Computed values

| formula | symmetry | system | functional | remark | result | measured |
|---|---|---|---|---|---|---|
| YSc6InN8 | R3m | neutral N vacancy (site 6 of 8), 48-atom cell | HSE06 | - | computed largest energy gap near the Fermi level 0.785 eV; computed highest occupied to lowest unoccupied eigenvalue gap 0.000 eV | - |
| Cd2Zn3S2Se3 | Cm | neutral S on the Se site (S_{Se}) (next to 4 Zn), 30-atom host supercell | LDA | - | computed largest energy gap near the Fermi level 0.481 eV; computed highest occupied to lowest unoccupied eigenvalue gap 0.481 eV | - |
| rutile SnO2 | P42/mnm | - | DD-r2SCANH | - | computed largest energy gap near the Fermi level 3.860 eV; computed highest occupied to lowest unoccupied eigenvalue gap 3.860 eV | band gap 3.6 eV (n-type) |
| Ba3W2O9 | R-3c | W-site As (As_{W}), substituted fraction x = 1/4 | LDA | - | computed largest energy gap near the Fermi level 3.365 eV; computed highest occupied to lowest unoccupied eigenvalue gap 0.065 eV | - |
| Sr3VN3 | Cmcm | neutral Sr-site vacancy (v_{Sr}) (site 1 of 2), 28-atom host supercell | GW (G0W0 from r2SCAN) | doubtful | computed largest energy gap near the Fermi level 1.028 eV; computed highest occupied to lowest unoccupied eigenvalue gap 1.028 eV | - |
| B3 magnesium telluride | - | Te-site P (P_{Te}), substituted fraction x = 1/16 | BLYP | - | computed largest energy gap near the Fermi level 2.486 eV; computed highest occupied to lowest unoccupied eigenvalue gap 0.000 eV | undoped MgTe (F-43m): band gap 3.6 eV |
| MgCu2SiTe4 | I-42m | Si-site Ga (Ga_{Si}), substituted fraction x = 1/4 | HSE06 | - | computed largest energy gap near the Fermi level 1.371 eV; computed highest occupied to lowest unoccupied eigenvalue gap 0.000 eV | - |
| Ag2Al2S3Se | C2 | - | DSH | - | computed largest energy gap near the Fermi level 3.594 eV; computed highest occupied to lowest unoccupied eigenvalue gap 3.594 eV | - |
| lutetium fluoride | Pm-3m | neutral Lu-site vacancy (V_{Lu}), 32-atom host supercell | HSE06 | - | computed largest energy gap near the Fermi level 4.524 eV; computed highest occupied to lowest unoccupied eigenvalue gap 3.912 eV; M_tot per cell 3 μB; highest spin moment of any atom 0.486 μB | - |
| YScO4 | Cm | Y-site Ti (Ti_{Y}), Ti doping level: 12.5% | HSE06 | - | computed largest energy gap near the Fermi level 1.841 eV; computed highest occupied to lowest unoccupied eigenvalue gap 0.000 eV; M_tot per cell 1 μB; highest spin moment of any atom 0.226 μB | - |
| Mg2Ge3O8 | P6_3mc | neutral Mg-site vacancy (V_{Mg}) (6-fold site), 26-atom host supercell | r2SCAN+SOC | - | computed largest energy gap near the Fermi level 3.047 eV; computed highest occupied to lowest unoccupied eigenvalue gap 0.000 eV | - |
| In7P5As2 | I-4m2 | In-site Zn (Zn_{In}) (site 2 of 4), substituted fraction x = 1/14 | PBEsol | doubtful | computed largest energy gap near the Fermi level 0.252 eV | - |